Simulation summary

Compound, Space group, System, Method, Computed VBM–CBM gap [eV], experimental value
rhombohedral Al5P2As2Sb, R3m, -, GW (G0W0@HSE06), 1.24, -
tetragonal Zn3MgO4, I-42m, +1% strain applied along the [100] axis, DFT-HSE06, 3.04, "Mg0.25Zn0.75O (alloy, wurtzite, P63mc): band gap = 3.8 eV (film, 300 K, optical absorption)"
MgTiRhGa, F-43m, -, DD-r²SCANH, 1.07, -
tetragonal LiCsI2, P4/nmm, -, DFT-r2SCAN, 4.26, -